{"compound": "tetragonal Zn2CdMg5O8", "space_group": "P4/mmm", "method": "r2SCAN meta-GGA", "calculated electronic band gap [eV]": 1.5}
{"compound": "CuPt-ordered AlInP2", "system": "pressure: 1.5 GPa", "method": "HSE06 hybrid DFT", "calculated electronic band gap [eV]": 2.0, "experiment": "Al0.5In0.5P (alloy, F-43m): smallest direct gap = 2.69 eV (film, 5 K)"}
{"compound": "ZnCdTe2", "space_group": "P-4m2", "system": "3 + 3 superlattice", "method": "r2SCAN meta-GGA", "calculated electronic band gap [eV]": 1.4}
{"compound": "monoclinic In2NiAgAu2", "space_group": "C2", "system": "under biaxial strain of +3% in the (010) plane, other dimensions fixed", "method": "r2SCAN meta-GGA", "calculated electronic band gap [eV]": 0.0}